compound & space group & system & functional & result & experimental value \\
\hline
hexagonal Pb$_2$HgCl$_6$ & P$\bar{6}$, hexagonal & - & r2SCAN+rVV10 & volume 25 Å³ per atom & - \\
TlSe-type TlInS2 & I4/mcm & gap: HSE06, wavelength: 589, thickness: 500 & PBE with spin-orbit coupling, by independent particles and with the shift to HSE06's gap, where absorption reaches 1 per μm & photon energy at which absorption reaches 1 per μm with spin-orbit coupling 2.39 eV & - \\
cubic Ba$_2$ScWO$_6$ & Fm$\bar{3}$m, cubic & - & DFT (PBE) & magnetic moment 0.0 μB per atom & - \\
AgHgSCl & P2/m & - & hybrid DFT (HSE06) & calculated least direct gap 2.29 eV & - \\
cubic Mn$_5$Co$_8$Al$_3$ & Pm$\bar{3}$m, cubic & - & DFT (r2SCAN) & volume 11 Å³ per atom & - \\
monoclinic BaBi$_2$F$_8$ & C2/m, monoclinic & - & hybrid DFT (HSE06) & calculated least direct gap 5.79 eV; density 6.95 g/cm³; energy above competing phases 4 meV/atom & - \\
monoclinic ThCl$_2$F$_2$ & C2/m, monoclinic & - & r2SCAN+rVV10 & magnetic moment 0.0 μB per atom & - \\
trigonal CaC$_3$Cl$_2$ & P$\bar{3}$m1, trigonal & - & r2SCAN+rVV10 & density 2.16 g/cm³; energy above competing phases 31 meV/atom; cohesive energy 6.03 eV/atom; states at Fermi level 0.00 per eV per atom & - \\
hexagonal Rb$_2$MnF$_6$ (rubidium hexafluoromanganate(IV)) & P6$_3$mc, hexagonal & - & DFT (PBE) & magnetic moment 0.3 μB per atom & - \\
BaVNiAs2 & P4/nmm & - & DFT (r2SCAN) & magnetic moment 0.0 μB per atom & - \\
trigonal CeRhPt$_2$ & P3$_1$21, trigonal & - & DFT (r2SCAN) & magnetic moment 0.0 μB per atom & - \\
B2 potassium chloride & Pm$\bar{3}$m, cubic & - & DFT (r2SCAN) & volume 27 Å³ per atom & KCl (Fm-3m): volume = 31.15 Å³/atom (diffraction) \\
Na6MnCl8 & Fm-3m & - & r2SCAN+U & density 2.27 g/cm³; energy above competing phases -3 meV/atom & - \\
rhombohedral KFeO$_2$ (potassium ferrite) & R3, rhombohedral & - & r2SCAN+U & calculated band gap 2.9 eV & - \\
tetragonal MgMnPF & P4/nmm, tetragonal & - & DFT (r2SCAN) & density 2.98 g/cm³; energy above competing phases 223 meV/atom; cohesive energy 3.92 eV/atom; states at Fermi level 0.08 per eV per atom & - \\
Bi3O4Cl & P4/mmm & - & DFT (r2SCAN) & calculated band gap 1.3 eV & Bi3O4Cl (C2/c): optical gap = 2.79 eV (at an unstated temperature, on a powder) \\
tetragonal MgHfPt$_2$Sb$_2$ & I$\bar{4}$2d, tetragonal & - & DFT (PBE) & volume 22 Å³ per atom & - \\
V2W3C5 & P-6m2 & - & DFT (r2SCAN) & shear modulus 216 GPa; Young's modulus 539 GPa & - \\
rhombohedral Tm$_2$Ag$_5$In & R$\bar{3}$m, rhombohedral & - & DFT (PBE) & volume 21 Å³ per atom & - \\
monoclinic Mn$_2$O(PO$_4$) & C2/c, monoclinic & - & r2SCAN+U+rVV10 & spin polarisation of a current along its best direction 0.0 %; largest altermagnetic splitting 0.00 eV; mean altermagnetic splitting 0.000 eV; lead of the best altermagnetic order over the best other -0.4 meV per magnetic atom & - \\
tetragonal SrOs$_2$Si$_2$ & I4/mmm, tetragonal & nonmagnetic calculation & DFT (r2SCAN) & calculated band gap 0.0 eV & - \\
tetragonal RbOH·2H$_2$O & I4mm, tetragonal & - & DFT (PBEsol) & magnetic moment 0.0 μB per atom & - \\
SrCuCoF7 & C2/c & - & hybrid DFT (HSE06) & largest atomic moment 3.14 μB; magnetisation 0.00 T; lead of parallel spins over the best other order -23 meV per magnetic atom & - \\
BaFeSi & P4/nmm & - & a learned potential, which relaxed it where DFT didn't & volume, as a learned potential alone relaxes it 26.60 Å³ per atom; formation energy, as a learned potential alone relaxes it -0.251 eV per atom; energy above rivals, as a learned potential alone relaxes it 101 meV per atom & - \\
monoclinic Ca$_4$MgCdSb$_4$ & Cm, monoclinic & - & DFT (r2SCAN) & density 4.33 g/cm³; energy above competing phases 0 meV/atom; cohesive energy 3.15 eV/atom & - \\
tetragonal NaInF$_4$ & I4$_1$/amd, tetragonal & - & DFT (r2SCAN) & density 4.96 g/cm³; energy above competing phases 6 meV/atom; cohesive energy 4.03 eV/atom & - \\
Ti2Ni2In & P4/mbm & - & DFT (PBE) & magnetic moment 0.0 μB per atom & - \\
monoclinic CaLa$_2$NiO$_6$ & P2$_1$/c, monoclinic & - & the learned potential PET-OMATPES, at its own relaxed structure and not DFT's & volume in a learned potential, at its own relaxed structure 12.80 Å³ per atom; formation energy in a learned potential, at its own relaxed structures -2.811 eV per atom; energy above rivals in a learned potential, at its own relaxed structures 23 meV per atom & - \\
orthorhombic Na$_3$MnO$_4$ & Pmn2$_1$, orthorhombic & - & DFT (PBE) & formation energy -1.7 eV per atom & - \\
tetragonal NaCdOF & P4/nmm, tetragonal & - & DFT (r2SCAN) & density 5.57 g/cm³; energy above competing phases 39 meV/atom; cohesive energy 3.53 eV/atom & - \\
cubic Mn$_3$InB & Pm$\bar{3}$m, cubic & - & DFT (r2SCAN) & formation energy -0.2 eV per atom & - \\
monoclinic Y$_6$Bi$_2$Se$_5$S$_7$ & Pm, monoclinic & - & r2SCAN+D4, quasi-harmonic to first order & mean linear thermal expansion at 300 K by r2SCAN 9.3 10⁻⁶/K; mean linear thermal expansion from 300 to 1000 K by r2SCAN 9.7 10⁻⁶/K; mean Grüneisen parameter at 300 K by r2SCAN 0.75; thermal pressure coefficient at 300 K by r2SCAN 1.03 MPa/K & - \\